{"formula": "wurtzite manganese(II) oxide", "xc": "DFT (PBEsol)", "remark": "not the ground state; without LO-TO splitting", "ω_max(Γ) [cm⁻¹]": 415, "experiment": "MnO (rhombohedrally distorted rock salt, type-II antiferromagnetic, Fm-3m): highest zone-centre phonon = 293.6 cm⁻¹ (single crystal, 4.3 K, inelastic neutron scattering)"}
{"formula": "BiSr₄TeSBr", "sg": "I4̄m2", "xc": "MACE-MPA-0 (machine-learned potential)", "formation energy per atom [eV atom⁻¹]": -1.7}
{"formula": "MoBa₂O₄", "sg": "I4/mmm", "xc": "SevenNet-l3i5 (machine-learned potential)", "mean atomic volume [Å³ per atom]": 17}
{"formula": "Hg₂Mn₅S₆Se", "sg": "Imm2", "xc": "DFT (PBEsol)", "remark": "not the ground state", "total magnetic moment per atom [μ_B/atom]": 1.7}
{"formula": "NaAuBaTeSe", "sg": "P2", "case": "-2.4% uniaxial strain along [010], other dimensions held", "xc": "MACE-MPA-0 (machine-learned potential)", "strain energy per atom [meV/atom]": 2.264, "uniaxial stress (tension positive) [GPa]": -0.917}
{"formula": "ordered Cs₀.₅Rb₀.₅LiHgSe₂", "sg": "Cmm2", "case": "at the lattice parameters of CsRbLi₂Hg₂Te₄", "xc": "AM05", "calculated energy gap [eV]": 1.8}
{"formula": "AlYSi", "sg": "P6̄m2", "xc": "DFT (PBEsol)", "remark": "doubtful", "electrical resistivity at 300 K [micro-ohm cm]": 24}
{"formula": "TaAu2", "sg": "I4/mmm", "xc": "HISS", "electronic DOS in a window of about ±0.2 eV centered on the Fermi energy [states/eV per atom]": 0.459, "mean Fermi velocity ⟨v_F⟩ [10⁵ m/s]": 5.397}
{"formula": "Zr₆CB₅", "sg": "P4/mmm", "xc": "TM", "electronic DOS in a window of about ±0.4 eV centered on the Fermi energy [states/eV per atom]": 0.544}
{"formula": "ordered GaP₀.₂As₀.₆Sb₀.₂", "sg": "R3m", "case": "+0.75% strain applied along the [112̄0] axis", "xc": "r2SCAN meta-GGA", "strain energy per atom [meV/atom]": 0.474, "uniaxial stress (tension positive) [GPa]": 0.856}
{"formula": "GaHg₂Ca₃", "sg": "P4/mmm", "case": "at the lattice parameters of Ca₃Ag₂Ga", "xc": "HSE06 hybrid DFT", "remark": "without LO-TO splitting", "ω_max(Γ) [cm⁻¹]": 177}
{"formula": "Ag₃Au₂Mg₃", "sg": "P6̄2m", "xc": "TPSS", "calculated energy gap [eV]": 0.0}
{"formula": "ordered In₀.₇₅Ga₀.₂₅Sb₀.₂₅As₀.₇₅", "sg": "R3m", "xc": "r2SCAN meta-GGA", "a-axis length [Å]": 4.324, "cell parameter along the c axis [Å]": 42.37, "mass per unit volume [g/cm³]": 5.523, "nearest-neighbor distance averaged over all atoms [Å]": 2.599}
{"formula": "InHgPTe", "sg": "R3m", "case": "-1.5% equibiaxial strain in (101̄0)", "xc": "DFT-LDA", "mean atomic volume [Å³ per atom]": 29}
{"formula": "InRh₂Cd", "sg": "Fm3̄m", "xc": "SevenNet-0 (machine-learned potential)", "mean atomic volume [Å³ per atom]": 17}
{"formula": "AlBN₂", "sg": "P3m1", "case": "-1% equibiaxial strain in (0001)", "xc": "PET-MAD-S 1.6 (machine-learned potential)", "mean atomic volume [Å³ per atom]": 8}
{"formula": "HgGa2Se2", "sg": "R-3m", "xc": "HSE06 hybrid DFT", "mean atomic volume [Å³ per atom]": 30}
{"formula": "Hf3C2N", "sg": "P-3m1", "xc": "HSE06 hybrid DFT", "calculated energy gap [eV]": 0.0}
{"formula": "Mo3Ni2", "sg": "C2/m", "xc": "DFT (PBEsol)", "electronic DOS in a window of about ±0.2 eV centered on the Fermi energy [states/eV per atom]": 0.519}
{"formula": "Ga₃Co₄Ge", "sg": "P4/mmm", "case": "+0.5% strain applied along the [110] axis", "xc": "HSE12s", "total magnetic moment per atom [μ_B/atom]": 1.0}
{"formula": "ordered Mg₀.₄Cd₀.₄Hg₀.₂Te", "sg": "R3m", "xc": "PBEsol+U", "electron band mass [m_e]": 0.06}
{"formula": "purple gold (AuAl₂)", "case": "-0.5% equibiaxial strain in (111)", "xc": "DFT (PBEsol)", "remark": "without LO-TO splitting", "ω_max(Γ) [cm⁻¹]": 269}
{"formula": "LuSbBr₆", "sg": "C2", "xc": "PBEsol+D3+SOC", "electron band mass [m_e]": 2.25}
{"formula": "GaFe₂B₂", "sg": "Cmmm", "xc": "r2SCAN meta-GGA", "electronic DOS in a window of about ±0.2 eV centered on the Fermi energy [states/eV per atom]": 0.186, "spin polarization around the Fermi energy [%]": 24.69, "highest spin magnetic moment among all atomic sites [μ_B]": 1.609}
{"formula": "SnMnAg₂Se₄", "sg": "I4̄2m", "case": "at the lattice parameters of Ag₂CdSnSe₄", "xc": "HSE06 hybrid DFT", "highest spin magnetic moment among all atomic sites [μ_B]": 4.597}
{"formula": "Pb₂SrO₂Cl₂", "sg": "C2/m", "xc": "r²SCAN+rVV10", "remark": "doubtful", "hole effective mass (harmonic mean over directions) [m_e]": 2.609}
{"formula": "Sc₂O₂Se", "sg": "P3̄m1", "case": "-3% strain applied along the [0001] axis", "xc": "PBEsol on HSE06 bands + SOC", "direction-averaged μ_e at room temperature [cm²/(V s)]": 59.96, "electron mobility along the stress direction at room temperature [cm²/(V s)]": 50.38, "average μ_e perpendicular to the stress direction at room temperature [cm²/(V s)]": 64.75, "Tr(μ_h)/3 at room temperature [cm²/(V s)]": 65.39, "300 K mobility of holes in the loading direction [cm²/(V s)]": 14.28, "average hole mobility perpendicular to the stress at room temperature [cm²/(V s)]": 90.95}
{"formula": "CdMg₅O₆", "sg": "P2/m", "xc": "HSE06 hybrid DFT", "calculated energy gap [eV]": 4.5}
{"formula": "PbSn₂Zn₃Co₆", "sg": "Immm", "xc": "DFT (PBEsol)", "formation energy per atom [eV atom⁻¹]": 0.1}
{"formula": "In₄CuPd", "sg": "I422", "xc": "PET-OMat-S (machine-learned potential)", "lowest optical-branch frequency at the BZ center (negative for an imaginary mode) [cm⁻¹]": 62.53}
{"formula": "BaSbO₂Cl", "sg": "Cmcm", "xc": "r²SCAN+D3(BJ)-ATM", "ε(0)": 10}
{"formula": "YLaLi₂Te₄", "sg": "P2/m", "xc": "AM05", "formation energy per atom [eV atom⁻¹]": -1.3}